Simulation summary

Formula, Symmetry, Case, Theory, Remark, Result, observed
trigonal W2TiO8, "P-3m1, trigonal", -, optB86b-vdW, -, cell volume per atom 15 Å³ per atom, -
half-Heusler SnPtZr, -, -, r2SCAN meta-GGA, -, theoretical density 10.37 g/cc; energy above the lowest-energy combination of other phases -267 meV atom⁻¹; cohesive energy per atom 6.03 eV per atom, -
LuThIr4, F-43m, -, r2SCAN meta-GGA, -, shear modulus 88 GPa; elastic modulus 234 GPa, -
rhombohedral In2ZnPbO6, "R3, rhombohedral", (0001)-oriented surface, r2SCAN meta-GGA, may be polar, surface energy σ 1.2 J/m^2, -
orthorhombic Y5Se3, "Pnma, orthorhombic", (0 1 0)-oriented surface, r2SCAN meta-GGA, -, work function Φ 2.8 eV, -
cubic silica (SiO2), "Pm-3m, cubic", As_Si, "the study of a defect (r²SCAN, against HSE06's band edges)", -, ΔHf of the defect at EF = E_VBM + Eg/2 in its most favorable growth limit 1.94 eV, -
orthorhombic InTm2Te, "Cmcm, orthorhombic", -, r²SCAN+rVV10, -, bulk elastic modulus 70 GPa, -
tetragonal Au4Rh, "I4/m, tetragonal", (1 0 1)-oriented surface, r²SCAN+rVV10, -, surface energy σ 1.7 J/m^2, -
Ba4Nb25O40, P2/m, -, "r²SCAN, Reuss's bound at 300 K", -, Reuss bulk modulus KR at 300 K (r2SCAN) 175.9 GPa, -
half-Heusler titanium nickel tin, -, "neutral v_Ni, Ni-rich", r2SCAN meta-GGA, -, formation enthalpy 2.3 eV, -
LiGeSbSe3, P3m1, -, "r²SCAN+rVV10, without spin-orbit coupling, over all directions", -, electron effective mass m* 0.29 mₑ, -
CdC5N4H5Cl3, P21/c, -, r²SCAN+rVV10, -, calculated energy band gap 3.4 eV, -
tetragonal InHg2CuSe4, "I-42m, tetragonal", (0 0 1)-oriented surface, r2SCAN meta-GGA, -, E_vac − E_VBM 5.0 eV, -
orthorhombic AlGa2Mg, "Pnma, orthorhombic", -, DFT (PBEsol), -, formation energy from the elements -0.1 eV per atom, -
AgCuInAlTe4, I-4, (110) surface, r²SCAN+rVV10, -, surface energy σ 0.7 J/m^2, -
hexagonal zinc telluride, "P6_3mc, hexagonal", P_i, the study of a defect in DD-RSH-CAM (with r²SCAN+rVV10's lattice and size correction), -, DD-RSH-CAM donor ionization energy 1.70 eV; acceptor charge transition level (CTL) of the defect above EV in DD-RSH-CAM 1.13 eV; depth of the deepest CTL from the closest band edge (DD-RSH-CAM functional) 1.13 eV, -
monoclinic InZn4Ag8, "C2/m, monoclinic", -, r2SCAN meta-GGA, -, magnetization M 0.0 μ_B/atom, -
LaIr2, Fd-3m, (111) surface, r2SCAN meta-GGA, -, surface energy σ 1.8 J/m^2, -
orthorhombic ZnPt2Ca3, "Pnma, orthorhombic", -, r2SCAN meta-GGA, -, theoretical density 6.68 g/cc; energy above the lowest-energy combination of other phases 32 meV atom⁻¹; cohesive energy per atom 3.99 eV per atom; total density of states (TDOS) at EF 0.38 per eV per atom, -
monoclinic Ag5LaBa2S6, "C2/m, monoclinic", -, r²SCAN+rVV10, -, shear modulus 24 GPa; elastic modulus 63 GPa, -
triclinic Ba4Ge2Te5Se3, "P1, triclinic", -, "the study of doping limits (r²SCAN+rVV10, against HSE06's band edges)", -, E_CBM − E_pin for n-type doping 0.16 eV, -
Ca3PtAl8O16, Cm, -, r2SCAN meta-GGA, -, theoretical density 4.49 g/cc; energy above the lowest-energy combination of other phases 91 meV atom⁻¹; cohesive energy per atom 6.11 eV per atom, -
1T-titanium disulfide, -, -, r²SCAN+D4, -, cell volume per atom 19 Å³ per atom, volume = 19.14 Å³/atom (diffraction)
tetragonal Zn2CdMgTe4, "I-42m, tetragonal", -, r2SCAN meta-GGA, -, electronic contribution to the dielectric constant from r2SCAN 6.92, -
hexagonal PtMgSm, "P-62m, hexagonal", (11-20)-oriented surface, "BEEF-vdW, on RPBE's structures", -, "ΔE_ads of N* (DFT, BEEF-vdW) -1.72 eV", -
tetragonal lanthanum vanadate, -, Ti_V, "the study of a defect (r²SCAN, against HSE06's band edges, with one trapped carrier's self-interaction removed)", -, ΔHf of the defect at EF = E_VBM + Eg/2 in its most favorable growth limit 0.96 eV, -
1T-hafnium diselenide, "P-3m1, trigonal", -, r²SCAN+rVV10, -, theoretical density 7.38 g/cc; energy above the lowest-energy combination of other phases -212 meV atom⁻¹; cohesive energy per atom 5.58 eV per atom, density = 7.46 g/cm³
triclinic NiAg7Sb8S8, "P1, triclinic", -, HSE06 hybrid DFT, -, calculated energy band gap 0.7 eV, -
hexagonal Ti2Hf3Ge3, "P6_3/mcm, hexagonal", -, DFT (PBEsol), -, cell volume per atom 17 Å³ per atom, -
monoclinic TlBa3N, "C2/m, monoclinic", -, HSE06 hybrid DFT, -, calculated energy band gap 0.0 eV, -
tetragonal Cd3Ca2Se5, "I-4m2, tetragonal", -, HSE06 hybrid DFT, -, calculated Eg (direct) 2.31 eV, -
hexagonal Ir3YB2, "P6/mmm, hexagonal", -, DFT-LDA, -, theoretical density 14.68 g/cc; energy above the lowest-energy combination of other phases 3 meV atom⁻¹; total density of states (TDOS) at EF 0.28 per eV per atom, -